Crystal; Symmetry; Case; Theory; Remark; VBM depth below vacuum (semi-local functional) [eV]; E_vac − E_CBM (semilocal DFT) [eV]; observed
Ag2F18Hg2Ni(0001) surface; P-3; -; r2SCAN+rVV10; -; 10.79; 9.22; -
O11Ti4W(100) surface; P2_1/m; -; r2SCAN+rVV10; -; 9.11; 7.27; -
O6PbTi2(10-1) surface; C2/m; -; r2SCAN+rVV10; about 0.3 eV more on a face of like energy; 7.55; 6.11; -
MoTe2(0001) surface; P6_3/mmc; against: TiO2; r2SCAN+rVV10; -; 4.78; 3.99; "ionisation energy 4.9 eV ((0001) face, photoemission); MoTe2 (P63/mmc): electron affinity 4.14 eV (film, 5.6 nm, UPS valence edge combined with the Tauc gap)"
Rb6NaLa3Th2O12; Pnnm; (010) surface; r²SCAN; -; 1.80; -2.21; -
Ag2F6MgNb2O4(100) surface; P2_1/c; -; r2SCAN+rVV10; -; 8.24; 5.94; -
BiO7SbSe(0001) surface; P-3; -; r2SCAN+rVV10; -; 9.41; 6.46; -
Br2CLa2(0001) surface; P-3m1; against: TiO2; r2SCAN+rVV10; -; 5.57; 4.98; -